Calculated properties

Compound; Symmetry; Case; Method; Remark; Result; experiment
Pt2Cu3Ga2; R3m; +3% strain along [0001], no Poisson relaxation; r2SCAN-L; -; DOS near EF (about ±0.2 eV) 0.413 states/eV per atom; -
MgMnIr2; R-3m; -; DFT-r2SCAN; -; "DOS near EF (about ±0.4 eV) 0.481 states/eV per atom; maximum atom-resolved spin moment 3.563 μB"; -
Hf6SnSi; Pm-3; -; DFT-HSE06; -; bulk modulus K 118 GPa; -
VHfPtSe6; P3m1; -; DFT (LDA); doubtful: it includes the strain energy of another functional's geometry; heat of formation -0.75 eV/atom; -
Cu3Al5; C2/m; at 4 GPa; optB86b-vdW; -; calculated E_gap 0.00 eV; -
CoWF6; R-3; -; DFT-r2SCAN; doubtful: the gap is so narrow that the bands may be crossed or inverted; calculated E_gap 0.11 eV; -
HfTi2CrC4; C2/m; -; DFT-PBEsol; -; heat of formation -0.61 eV/atom; -
A15 Nb3Si; Pm-3n; (111) plane strained biaxially by -2.4%; PET-OMat-S (machine-learned potential); -; cell volume per atom 16.4 Å^3/atom; unstrained Nb3Si (Pm-3m): volume 18.79 Å³/atom (diffraction)